Calculated properties

At the DFT (LDA) level, Ca$_2$MgZnN in P4/mmm shows a C$_{33}$ of 129.0 GPa, a C$_{44}$ of 47.44 GPa, a Poisson's ratio ν$_H$ in the Hill approximation of 0.232, a longitudinal wave velocity of the polycrystalline aggregate of 6.337 km/s, a transverse acoustic velocity v$_T$ in polycrystalline form of 3.742 km/s and a Θ$_D$ (elastic) of 460.9 K. According to rSCAN, CoS in P6$_3$/mmc has a calculated band gap of 0.00 eV. According to r²SCAN+rVV10, C$_6$Al$_2$Cl$_{10}$N$_2$S$_4$ in P$\bar{1}$ (at 1.5 GPa) has a calculated band gap of 0.94 eV. At the HISS level, Cd$_2$FeHgTe$_4$ in Pmm2 (+2.25% uniaxial strain along [010], other dimensions held) shows a calculated band gap of 1.71 eV. According to TASK, RbKOsO2F4 in Cm (at 16 GPa) has a calculated E$_g$ (direct) of 1.863 eV. According to PBEsol+SOC, NiW in Pm$\bar{3}$m (on the lattice of NiMn) has a calculated band gap of 0.00 eV. At the DFT-HSE06 level, Ga$_4$In$_3$N$_7$ in R3m shows a volume of 10.7 Å^3/atom. According to DFT-PBEsol, a sheet of SnO has a cell parameter a of 3.782 angstrom, an average nearest-neighbor distance ⟨d$_{NN}$⟩ of 2.228 angstrom and a vertical height h between the lowest and highest atoms of 2.355 angstrom. According to r²SCAN+rVV10, TiSnPtSe$_6$ in P312 has a cell parameter a of 6.402 angstrom, a c-axis lattice parameter of 6.156 angstrom, a mass density of 6.349 g cm⁻³, an average nearest-neighbor distance ⟨d$_{NN}$⟩ of 2.553 angstrom, a d$_{min}$(Ti–first shell) of 2.588 angstrom and a maximum distance from Ti to its first-shell neighbors of 2.588 angstrom. Measurements on C6H6N2OS2 (P21) at ambient pressure find a volume of 11.79 Å³/atom (203 K, diffraction). According to PBEsol+D3(BJ), C$_6$H$_6$N$_2$OS$_2$ in P2$_1$ (at 2 GPa) has a volume of 9.6 Å^3/atom. According to rVV10, Ru$_2$CoPt$_4$Cu in P4/mmm (-1% biaxial strain in the (001) plane) has an E(ε) − E(0) of 2.820 meV per atom and a mean in-plane stress σ$_∥$ (positive = tensile) of -3.269 GPa. At the DFT-PBEsol level, ordered AlSb$_{0.5}$P$_{0.5}$ in I$\bar{4}$2d (at 1 GPa) shows a calculated E$_g$ (direct) of 0.657 eV. In experiments on PtTi (Pm-3m), the volume is 16.26 Å³/atom (diffraction). At the PET-OMat-S (machine-learned potential) level, PtTi in P213 shows a volume of 16.3 Å^3/atom. At the BLYP level, Ba$_2$Ir$_3$Pt in R$\bar{3}$m shows a calculated band gap of 0.00 eV. At the DFT-HSE06 level, K$_2$UO$_4$ in I4/mmm (+3% biaxial strain in the (100) plane, other dimensions held) shows a calculated E$_g$ (direct) of 4.059 eV. At the DFT-HSE06 level, CrRh$_2$ in I4/mmm shows a lowest zone-centre optic mode frequency (negative when imaginary) of 131.1 1/cm.